defect chalcopyrite ZnGa2Te4 in I-4 by r²SCAN -> calculated density 5.51 g/cm3, energy relative to competing phases -16 meV per atom, E_coh 2.79 eV per atom [experiment: density = 5.67 g/cm³ (defect chalcopyrite, structure assignment uncertain)]
MgCu2 in Fd-3m by GGA-PBE -> calculated density 5.76 g/cm3, energy relative to competing phases -70 meV per atom, E_coh 3.00 eV per atom, DOS(E_F) 0.40 per eV per atom [experiment: density = 5.76 g/cm³ (single crystal, 298 K)]
Bi1 Li2 Rb1 in No. 59 by r²SCAN -> optical dielectric constant calculated with r2SCAN 6.45
Al1 La1 Si1 in No. 187 by r²SCAN -> net magnetic moment μ 0.00 μB per atom
Mo6 Se8 Sn1 in No. 148 by r²SCAN -> calculated density 6.89 g/cm3, energy relative to competing phases 28 meV per atom, E_coh 4.39 eV per atom, DOS(E_F) 0.45 per eV per atom
ZnTe, doped with 10^17.5 cm⁻³ As, grown at 920 °C with anion share 0.38 by HSE (33% exact exchange) defect energies in mass action (remark: in holes, at the solubility limit) -> log10 of the doping limit in cm⁻³ 19.42
CdTe, doped with 10^18.5 cm⁻³ Cu, grown at 700 °C with anion share 0.9 by HSE (33% exact exchange) defect energies in mass action -> log10 of the hole concentration in cm⁻³ 17.95, base-10 logarithm of the compensating charge per cubic centimeter 16.49, supersaturation expressed as a chemical potential difference -0.428 eV
NaYO₂ (sodium yttrium oxide) in No. 166 by r²SCAN -> E_form -3.04 eV per atom
CdTe with 25% ZnTe, doped with 10^17.4 cm⁻³ As, grown at 420 °C with anion share 0.2 by VASP (PBEsol) (remark: an upper limit) -> base-10 logarithm of the compensating charge per cubic centimeter 12
WSe₂–MoSe₂ alloy (20% MoSe₂) doped with Nb to 10^19.5 cm⁻³, grown at 900 °C, anion share 0.75 and a hydrogen partial pressure of 10^−4 bar, with a post-growth anneal at 550 °C by VASP (PBEsol with hybrid band edges) -> log10 of the hole concentration in cm⁻³ 18.62, acceptor depth 0.141 eV, supersaturation expressed as a chemical potential difference -0.649 eV
Ge1 I1 Mg1 Y1 in No. 156, (0001)-oriented surface by r²SCAN (remark: perhaps lowered by a distortion) -> surface energy σ 0.11 J m⁻²
C1 Ca2 Cl2 N2 in No. 12 by r²SCAN -> E_form -1.78 eV per atom
Ba2 Ni1 Si1 in No. 63, (310)-oriented surface by r²SCAN -> surface energy σ 0.43 J m⁻²
La1 Sc1 Si1 in No. 129 by r²SCAN -> average volume per atom 25.6 Å^3/atom
Zr3Hg2H4 in I4/mmm, (107) surface by r2SCAN+rVV10 -> surface energy σ 1.37 J m⁻²
Cd4Ge3Se10 in C2 by r2SCAN+rVV10 -> average volume per atom 27.6 Å^3/atom
Li₂SO₄ (lithium sulfate) in No. 63 by r²SCAN -> calculated density 2.69 g/cm3, energy relative to competing phases 34 meV per atom, E_coh 4.50 eV per atom [experiment: Li2SO4 (P21/c): density = 2.22 g/cm³ (given as specific gravity)]
GaSbO4 in P21212 by r2SCAN+rVV10 -> computed E_g 2.30 eV
Si: silicon with 3 B added and 4 Si removed, in charge state −1, structure 51e3ad by our DFT code (PBEsol) -> energy relative to the starting structure -0.28 eV
Hf1 Ir3 Sb3 Zr2 in No. 44 by r2SCAN+D4 -> calculated density 11.51 g/cm3, energy relative to competing phases -1 meV per atom
Ag1 Li1 Na1 S4 Ta1 in No. 23 by r2SCAN+rVV10 -> E_form -1.04 eV per atom
Pd₃Cu on Rh/Pt(111) by VASP (RPBE) -> ε_d − E_F -1.78 eV
Pb1 Pt1 S2 in No. 100 by r²SCAN -> average volume per atom 22.1 Å^3/atom
Hf2Ir in I4/mcm by r²SCAN -> net magnetic moment μ 0.00 μB per atom
Cu1 Nb3 Ru2 Sn3 in No. 44, (011)-oriented surface by r²SCAN (remark: may be polar) -> surface energy σ 2.05 J m⁻²
Ti-doped MoS₂ (10^19.8 cm⁻³) grown at 1100 °C with an anion share of 0.76 by VASP (PBEsol) (remark: in holes, at the solubility limit) -> log10 of the doping limit in cm⁻³ 18.80
cubic spinel zinc germanate in No. 227 by r²SCAN -> calculated density 6.15 g/cm3, energy relative to competing phases 44 meV per atom, E_coh 4.31 eV per atom [experiment: Zn2GeO4 (hexagonal, R-3): density = 4.82 g/cm³]
LuAuSn in F-43m, (100) surface by r2SCAN+rVV10 -> vacuum work function 3.82 eV
NbSb₂ (niobium diantimonide) in No. 12 by r²SCAN -> average volume per atom 22.9 Å^3/atom [experiment: volume = 22.35 Å³/atom (diffraction)]
Bi2 Mg1 S4 in No. 166 by r2SCAN+rVV10 -> calculated density 5.70 g/cm3, energy relative to competing phases 49 meV per atom, E_coh 3.49 eV per atom
CsScW2O8 in P-3m1 by DD-r2SCANH with spin-orbit coupling -> computed E_g 7.78 eV
Al6 H1 Zr2 in No. 123 by r²SCAN -> calculated density 4.13 g/cm3, E_coh 4.24 eV per atom, DOS(E_F) 0.458 per eV per atom